We ran MACE-MPA-0 (machine-learned potential) on V5RhSi2 (P-4m2, No. 115) and found that its incompressibility is 195 GPa.

When cubic antiperovskite Ca3GeO (Pm-3m, No. 221) (-0.75% strain applied along the [001] axis) is calculated with PET-OMat-S (machine-learned potential), the lowest zone-center optical phonon frequency (negative if imaginary) is 104.9 cm⁻¹.

When ZnScGaS3Te (P1, No. 1) is calculated with MACE-MPA-0+D3(BJ) (machine-learned potential), the ΘD (elastic) is 204.1 K.

When ordered Al0.6Ga0.2In0.2N (Imm2, No. 44) (at the lattice parameters of Sc3GaInN5) is calculated with r2SCAN+SOC, the calculated minimum direct band gap is 1.711 eV.

We ran HSE06 on ZrPtGeSi (Pmn21, No. 31) and found that its ΔEf is -0.72 eV/atom.

We ran rVV10 on TiNbSe4 (P2/m, No. 10) ((001)-plane biaxial strain: +2%) and found that its density of states within about 0.2 eV of the Fermi energy is 0.599 states/eV per atom, its strain energy Es is 7.056 meV/atom and its mean in-plane normal stress in the tension-positive convention is 2.397 GPa.

When YSeH (P63/mmc, No. 194) is calculated with HSE06, the calculated VBM–CBM gap is 2.75 eV.

When Ta3MoC4 (Pmmm) is calculated with r2SCAN+SOC, the ΔEf is -0.52 eV/atom.

When Ca2MnSeO6 (I4/m, No. 87) is calculated with PBEsol+DMFT (remark: not the ground state), the long-time d-shell moment in the paramagnet (maximum over sites) is 3.110 Bohr magnetons and the maximum instantaneous local moment of a d shell is 3.308 Bohr magnetons.

We ran r2SCAN on Al2BiSbTe4 (P2/m, No. 10) (at 1 GPa) and found that its lowest zone-center optical phonon frequency (negative if imaginary) is -38.21 cm⁻¹.

We ran LAK on NiSnGe (F-43m, No. 216) and found that its ΔEf is 0.03 eV/atom.

We ran r2SCAN+D3(BJ) on ordered PtS1.5Te0.5 (P3m1, No. 156) and found that its density of states within about 0.2 eV of the Fermi energy is 0.130 states/eV per atom.

We ran rev-vdW-DF2 on CsCdTlCl6 (P312, No. 149) and found that its calculated VBM–CBM gap is 2.16 eV.

When CsPbBr3 (R-3c, No. 167) is calculated with GW (G0W0 from r2SCAN), the calculated minimum direct band gap is 3.401 eV.

We ran r2SCAN on YCuS2 (P-421m, No. 113) and found that its ΔEf is -1.59 eV/atom.

As measured, Cd0.2Zn0.8S (alloy, F-43m) has a band gap of 3.25 eV (film, 190 nm, optical absorption). When ordered Cd0.2Zn0.8S (R3m, No. 160) is calculated with r2SCAN, the calculated minimum direct band gap is 2.097 eV.